Computed values

* GaAl6PAs6 in Imm2, neutral Ga interstitial, 28-atom cell, from the pure elements: PET-OMAD-S (machine-learned potential) energy of formation 2.3 eV
* orthorhombic GeSe, isolated sheet, 4 layers thick: HSE06@PBE ionization potential 4.9 eV; vs lab value: GeSe (orthorhombic (GeS-type, Pnma)): ionisation energy = 5.47 eV (photoemission)
* TaW2ZrS8 in #25: r2SCAN+D3(BJ) unit cell dimension a 3.286 Å, lattice constant b 12.25 Å, c-axis lattice parameter 5.764 Å, crystallographic density Dx 6.414 g/cm3, mean nearest-neighbor separation 2.433 Å, average distance d_avg from S to the 3 nearest atoms 2.461 Å
* GaAs(110) surface, 4.1 Å thick: PBE electron affinity (EA) 3.7 eV; vs lab value: electron affinity = 4.07 eV (single crystal, (110) face, photoelectric threshold minus gap)
* CdIn2O4 in #141, P atom occupying an O lattice site (PO), substituted fraction x = 1/16: PBEsol unit cell dimension a 6.566 Å, c-axis lattice parameter 9.380 Å, average of the 4 shortest interatomic distances from the doping site 2.506 Å, ΔV_atom/V_atom 3.598 %
* CuPt-ordered Ga2PAs in #160: MACE-MPA-0 (machine-learned potential) cell volume per atom 22 A^3/atom
* TiSSe in #156, isolated sheet, 2 layers thick: PBE+D3(BJ) cleavage energy 0.6 J/m²
* PdNi7Ge4Si4 in #6: AM05 (remark: doubtful: it includes the strain energy of another functional's geometry) E_f -0.5 eV/atom
* collapsed tetragonal CaFe2As2: PBEsol average DOS within approximately ±0.2 eV of the Fermi level 0.484 states/eV per atom
* Mg3S2Se in #164: r²SCAN computed largest spacing between adjacent energy levels near the Fermi level 2.700 eV, computed energy of the lowest unoccupied state relative to the highest occupied state 2.700 eV
* CaCN2(11-20) surface in #166, 7.4 Å thick: PBE0@PBE computed minimum direct energy gap 4.961 eV
* TaWMo2S8 in #25: vdW-DF-cx average DOS within approximately ±0.4 eV of the Fermi level 0.217 states/eV per atom